First-principles data

At the TM level, La2YAg6Al6 (Fmmm) shows an electronic density of states near the Fermi level (within about 0.4 eV) of 0.556 states/eV per atom. According to r2SCAN, a sheet of TiMo4S8Se2 (Cm) (2 layers) (remark: doubtful) has a vacuum work function of 5.78 eV. At the r2SCAN+rVV10 level, the (010) surface of Ru2Co2NiAl5 (Amm2) (8.1 Å film) shows a vacuum work function of 4.92 eV. According to HSE03, the Pt₆Y₂P(0001) surface (R3̄m) (film thickness 17.0 Å) has an electronic density of states near the Fermi level (within about 0.2 eV) of 0.271 states/eV per atom. At the PET-OMat-S (machine-learned potential) level, neutral magnesium on the ruthenium site in RuMgCa₂O₆ (C2/m) (40-atom supercell, referenced to the pure elements) shows an energy of formation of 1.19 eV. At the WC level, substitutional indium on the tin site (site 1 of 2) in SnGe₄ (Cm) (1 out of 6) (remark: doubtful: it includes the strain energy of another functional's geometry) shows a substitutional energy of 0.35 eV. At the r2SCAN level, the (11-20) surface of In2GaPSb2 (P3m1) (6.5 Å film) shows a theoretical E_g^dir of 0.770 eV. According to HSE06, Zn₂Cu₄Si₂TeSe₇ (Cc) (intermediate pair configuration) has a theoretical max. energy gap near E_F of 1.735 eV, a theoretical HOMO-LUMO energy gap ΔE_HL of 1.735 eV and an E_int of the pair (< 0 for attraction) of -0.047 eV. According to r2SCAN, the neutral tellurium vacancy in NiAgTe₂ (R3̄m) (28 atoms per supercell) has an average outward movement of the atoms coordinating the defect site of 0.062 angstrom and a maximum host-atom displacement of 0.677 angstrom. At the SOGGA level, the V₃SrO₈(110) surface (C2/m) (film thickness 9.3 Å) shows an E_vac − E_VBM of 4.92 eV. According to r2SCAN, the FeRuTi₆(100) surface (I4/mmm) (film thickness 4.2 Å) has a γ_surf of 2.00 J/m^2. According to r2SCAN, orthorhombic Cu₂BaS₂ has a volume per atom of 19.3 Å³ per atom. Measurements on it find a volume of 19.51 Å³/atom (diffraction). According to HSE06, the (010) surface of Ga6P2As3Sb (Cm) (17.9 Å film) has a nearest-neighbor distance averaged over all atoms of 2.405 angstrom, a film thickness (nucleus to nucleus) of 16.68 angstrom and a shortest interatomic contact of 2.296 angstrom. According to rev-vdW-DF2, substitutional platinum on the zinc site in LiNbO3-type zinc metatitanate (1 out of 8) (remark: doubtful: it includes the strain energy of another functional's geometry) has a substitutional energy of 4.12 eV. At the r2SCAN level, AgBC4N4 (P-43m) shows a bulk elastic modulus of 37 GPa. According to r2SCAN-L, substitutional mercury on the sodium site in TlNaO₂ (I4₁/amd) (1 out of 8) (remark: doubtful: it includes the strain energy of another functional's geometry) has a substitutional energy of 2.94 eV. At the HSE06 level, a neutral Zn vacancy (site 3 of 4) in HfZr2NbZn8 (Cm) (36-atom cell) shows an electronic density of states near the Fermi level (within about 0.4 eV) of 0.723 states/eV per atom. At the r2SCAN+rVV10 level, a 2D sheet of Co₃IrTe₈ (C2/m) (number of layers: 2) shows an electronic density of states near the Fermi level (within about 0.2 eV) of 0.461 states/eV per atom. According to HSE06@PBE, a 2D sheet of As₂Se₃ (arsenic triselenide) (C2/m) (1 monolayer) has a theoretical band-gap energy of 1.19 eV. As measured, As2Se3 (P21/c) has a band gap of 1.99 eV (an indirect gap, at 10 K, by electroabsorption, on a single crystal). According to HSEsol, a sheet of HfS2 (R-3m) (3 layers) has a conduction band minimum below the vacuum level of 5.14 eV. According to r2SCAN, tetragonal diplatinum silicide has an electronic density of states near the Fermi level (within about 0.4 eV) of 0.255 states/eV per atom. At the SOGGA level, the neutral tantalum vacancy in TaGe₂ (tantalum digermanide) (P3₁12) (27-atom cell, Ge-rich growth conditions) (remark: doubtful: it includes the strain energy of another functional's geometry) shows an energy of formation of 1.41 eV. At the PBEsol level, substitutional zinc on the copper site in CuAg₃F₈ (R3̄m) (1 out of 4) (remark: doubtful) shows a substitutional energy of -1.97 eV. At the vdW-DF-cx level, the neutral gallium vacancy (2-fold site) in Ga₉Co₂Ba (P6/mmm) (24-atom supercell, referenced to the pure elements) (remark: doubtful: it includes the strain energy of another functional's geometry) shows an energy of formation of 1.71 eV.